Calculated properties

According to DFT (LDA), 2H-tantalum disulfide (uniaxial strain ε = -1.5% along [11-20]) has a calculated E_gap of 0.0 eV.
At the TASK level, Ga1 H1 K1 P1 (No. 156) shows a calculated E_gap of 3.2 eV.
At the DFT-PBEsol level, Cu1 Ni1 Rh1 Sn1 (No. 216) shows a calculated E_gap of 0.0 eV.
When ZrS2 (phase not stated) is measured, the band gap is 1.68 eV (indirect). At the r2SCAN0 level, ZrS2 (zirconium disulfide) (No. 166) shows a calculated E_gap of 2.5 eV.
According to DFT-HSE06, B2 Fe1 In1 O6 (No. 148) (+2% uniaxial deformation along [11-20], cell otherwise fixed) (remark: not the ground state) has a calculated E_gap of 3.5 eV.
At the DFT-HSE06 level, C1 N3 Ta2 W2 (No. 6) shows a calculated E_gap of 0.0 eV.
Experimentally, unstrained PdP2 (C2/c) has a band gap of 0.65 eV. According to HSEsol, PdP2 (palladium diphosphide) (No. 15) (at the lattice parameters of NiP2) has a calculated E_gap of 0.9 eV.
At the TM level, Al1 Hf1 Ti6 (No. 187) shows a calculated E_gap of 0.0 eV.
According to MGGAC, Al2WO6 (P-31m) (-2.4% biaxial strain in the (0001) plane) has a calculated E_gap of 3.2 eV.
According to DFT-HSE06, Al1 As3 B2 (No. 156) has a calculated E_gap of 0.9 eV.
According to HSEsol, C6 Hf1 Nb3 Ta2 (No. 156) (at the lattice parameters of Ta2Nb3VC6) has a calculated E_gap of 0.0 eV.
According to HISS, Ni2 O4 Pd1 (No. 65) has a calculated E_gap of 4.2 eV.
According to DFT (LDA), Au1 Ga1 Y1 (No. 186) (at the lattice parameters of YAuSi) (remark: doubtful: it relaxed to a cell whose proportions differ from the given one's by over 8%) has a calculated E_gap of 0.0 eV.
At the DFT-HSE06 level, CuPt-ordered Ga0.5Al0.5As shows a calculated E_gap of 1.7 eV.
According to MVS, Ca1 La1 P1 Te1 (No. 160) has a calculated E_gap of 1.4 eV.
At the GW (G0W0 from HSE06) level, Al1 B3 N4 (No. 115) (uniaxial strain ε = +3% along [110]) shows a calculated E_gap of 5.0 eV.
Experiment gives Sr2SiS4 (P21/m) an optical gap of 4.35 eV (roughly, the onset of absorption, at an unstated temperature, by diffuse reflectance, on a powder). At the DFT-HSE06 level, Sr2SiS4 (Ama2) shows a calculated E_gap of 4.4 eV.
According to AM05, ordered Sc0.75Al0.25N (No. 166) (+2% equibiaxial strain in (0001)) (remark: doubtful: the gap is so narrow that the bands may be crossed or inverted) has a calculated E_gap of 0.1 eV.
According to DD-r2SCANH, NOF (nitrosyl fluoride) (No. 19) (at 3 GPa) (remark: doubtful: the cells may differ in a second way, such as a distortion that only some of them made, so their differences needn't come from the stated change) has a calculated E_gap of 6.0 eV.
According to evGW0@PBEsol, ScWN3 (Ama2) has a calculated E_gap of 2.2 eV.
According to r2SCAN-L, InGaPAs (P3m1) (+0.8% biaxial strain in the (10-10) plane) has a calculated E_gap of 0.2 eV.
According to DFT-HSE06, Fe1 Ti2 V3 (No. 166) has a calculated E_gap of 0.0 eV.
According to HISS, S2 Se3 Sn1 Te1 W2 (No. 8) has a calculated E_gap of 0.8 eV.
According to DFT-HSE06, Ag1 Al3 Mn2 (No. 123) has a calculated E_gap of 0.0 eV.
According to HSE12s, Ag2 Co1 Cu1 (No. 123) has a calculated E_gap of 0.0 eV.
Measurements on unstrained BaF2 (fluorite, Fm-3m) find a band gap of 10.59 eV (low temperature). According to DD-PBE0, cubic barium fluoride (+1.6% equibiaxial strain in (110)) has a calculated E_gap of 11.3 eV.
At the DFT-HSE06 level, Co4Sb3AsS4 (P1) shows a calculated E_gap of 1.4 eV.
According to DFT-HSE06, F6 La1 Pb1 Rb1 (No. 143) has a calculated E_gap of 6.6 eV.
At the DFT-HSE06 level, Hf1 N1 Zr1 (No. 31) shows a calculated E_gap of 0.0 eV.
When unstrained AgGaO2 (α, delafossite, R-3m) is measured, the band gap is 2.38 eV. At the DFT (LDA) level, alpha-silver gallium oxide (No. 166) (uniaxial strain ε = +2% along [11-20]) shows a calculated E_gap of 0.8 eV.
At the GW (G0W0 from r2SCAN) level, Mg2GeSiN4 (I-4) shows a calculated E_gap of 5.1 eV.
At the HSE12s level, Al5 Ti2 W1 (No. 47) shows a calculated E_gap of 0.0 eV.